First-principles data

Compound, Symmetry, System, Theory, Remark, Result, lab value
hexagonal Sr6PtBi2 intermetallic, No. 189, -, HSE06 hybrid DFT, -, N(E) within ~0.4 eV of E_F 0.489 states/eV per atom, -
orthorhombic silicon phosphide, No. 58, -, r2SCAN meta-GGA, -, cell volume per atom 20.5 Å³ per atom, "SiP (Cmc21): volume 20.64 Å³/atom (293 K, diffraction)"
rhombohedral Na2Sc2TiSn3O12, No. 146, -, MACE-MPA-0 (machine-learned potential), -, cell volume per atom 12.2 Å³ per atom, -
LaSc2Ga2, I4/mmm, "neutral La vacancy, 25-atom cell, from the pure elements", r2SCAN+rVV10+SOC, doubtful: it includes the strain energy of another functional's geometry, defect formation energy 4.78 eV, -
tetragonal HfZrBi intermetallic, No. 107, "(110) surface plane, 13.2 Å thin film", r2SCAN+SOC, -, work function φ 3.79 eV, -
triclinic CuAgGeS3, No. 1, -, BEEF-vdW, doubtful: it includes the strain energy of another functional's geometry, ΔE_mix vs. Imm2 Cu2GeS3 and Imm2 Ag2GeS3 0.139 meV atom⁻¹, -
Ag2S, P212121, "(001) surface, 10.6 Å film", HISS, doubtful: it includes the strain energy of another functional's geometry, specific surface energy 0.34 J/m², -
Cd5Zn2Se7, Cm, "P substituting for Se (site 1 of 7), 1 in 21", r2SCAN+D3(BJ), doubtful: it includes the strain energy of another functional's geometry, substitution energy E_sub 2.23 eV, -
monoclinic Ti3NbGe5Si3, No. 3, "Cu_{Ge} (next to 4 Ge, 1 Nb, 5 Si and 4 Ti), 1 in every 15 substituted", HSE06 hybrid DFT, -, N(E) within ~0.4 eV of E_F 0.287 states/eV per atom, -
orthorhombic CaMgNi2In4 intermetallic, No. 38, -, r2SCAN meta-GGA, -, a 7.539 Å; unit-cell edge length b 4.255 Å; cell parameter along the c axis 10.06 Å, -
6H-zinc sulfide, No. 186, "Sb_{Zn} (site 2 of 3), 1 in every 18 substituted", r2SCAN+rVV10, doubtful, theoretical largest eigenvalue gap in the neighborhood of the Fermi level 0.907 eV, "undoped ZnS (6H, P63mc): band gap 3.84 eV"
monoclinic Mg2La8In intermetallic, No. 12, "(001) surface plane, 15.2 Å thin film", DFT-LDA, doubtful: it includes the strain energy of another functional's geometry, specific surface energy 0.93 J/m², -
monoclinic Fe3H4O2F8, No. 12, -, HISS, not the ground state, maximum atom-resolved spin moment 4.348 Bohr magnetons, -
orthorhombic KScRu2O6 (potassium scandium ruthenium oxide), No. 44, "Bi_{Ru}, 1 in every 6 substituted", HSE06 hybrid DFT, -, total spin magnetic moment of the cell 11 Bohr magnetons; maximum atom-resolved spin moment 1.535 Bohr magnetons, -
tetragonal CsRu2As2 (cesium ruthenium arsenide), No. 139, -, r2SCAN meta-GGA, -, N(E) within ~0.4 eV of E_F 0.698 states/eV per atom; G_VRH 25.69 GPa; Young's modulus E in the Hill approximation 64.25 GPa; elastic modulus C11 77.17 GPa; elastic modulus C12 29.26 GPa; elastic modulus C13 31.73 GPa, -
trigonal Hf3V2Se9Te, No. 156, "Bi_{V} (next to 6 Se), 1 in every 6 substituted", r2SCAN meta-GGA, -, N(E) within ~0.4 eV of E_F 0.282 states/eV per atom; degree of spin polarisation around E_F 62.36 %; total spin magnetic moment of the cell 4.577 Bohr magnetons; maximum atom-resolved spin moment 1.534 Bohr magnetons, -